Calculations on SnGe₃ (P3m1) with GFN1-xTB (tight binding) yield a volume of 26.1 Å³/atom. Calculations on RbCuVN₂ (P-4m2) with GGA-PBEsol yield a volume of 15.7 Å³/atom. With GGA-PBE, we obtain for BaAuTeF (P4/nmm) a volume of 25.1 Å³/atom. With GGA-PBE, we obtain for dimolybdenum nitride (R-3m) a volume of 12.1 Å³/atom. In experiments on Mo2N (I41/amd), the volume is 11.76 Å³/atom (diffraction).